Simulation summary

YZnIn (C2/m) by vdW-DF3-opt1 => density of states within about 0.2 eV of the Fermi level 0.706 states/eV per atom
AgZrNO (P4/mmm, no. 123), at 2.5 GPa by r²SCAN => density of states within about 0.2 eV of the Fermi level 0.224 states/eV per atom, mean Fermi velocity 6.205 10⁵ m/s
Sc4FeAl3 (P4/mmm), +0.8% biaxial strain in the (001) plane by r²SCAN => density of states within about 0.2 eV of the Fermi level 0.312 states/eV per atom, mean in-plane stress, positive in tension 0.859 GPa
NaCl-type plutonium monoantimonide by MS1 => density of states within about 0.2 eV of the Fermi level 3.170 states/eV per atom, mean Fermi velocity 0.796 10⁵ m/s, spin polarisation near the Fermi level 97.63 %, largest spin moment on one atom 5.052 μB [observed: ordered moment 0.75 μB (for Pu, at a low temperature, by neutron diffraction, on a single crystal)]
Cs$_4$RbKAs$_2$ (P$\bar{6}$m2, no. 187), on the lattice of Cs4RbKSb2 by LDA => density of states within about 0.2 eV of the Fermi level 0.460 states/eV per atom
WAg$_2$Ni$_2$ (C2/m, no. 12), -3% biaxial strain in the (001) plane by r²SCAN => density of states within about 0.2 eV of the Fermi level 0.424 states/eV per atom
Mo$_6$SnGa (P4/mmm, no. 123) by r²SCAN+rVV10+SOC => density of states within about 0.2 eV of the Fermi level 0.806 states/eV per atom
FeCoGa (I4mm, no. 107) by LDA (VWN) => density of states within about 0.2 eV of the Fermi level 0.762 states/eV per atom, mean Fermi velocity 3.085 10⁵ m/s, spin polarisation near the Fermi level -37.75 %, largest spin moment on one atom 2.110 μB
MgTiAg$_4$ (Cmmm, no. 65), -1.5% uniaxial strain along [100] by HSE06 => density of states within about 0.2 eV of the Fermi level 0.310 states/eV per atom, energy relative to the unstrained cell 2.043 meV/atom, uniaxial stress, positive in tension -2.507 GPa
Ta$_2$CrMo (P4/mmm, no. 123) by PBEsol => density of states within about 0.2 eV of the Fermi level 0.834 states/eV per atom, mean Fermi velocity 5.552 10⁵ m/s
Zr$_2$MoC$_2$ (P$\bar{6}$m2, no. 187), on the lattice of Ti2MoC2 by rSCAN => density of states within about 0.2 eV of the Fermi level 0.275 states/eV per atom
La$_3$FeSn (P4mm, no. 99) by HSE06 => density of states within about 0.2 eV of the Fermi level 0.348 states/eV per atom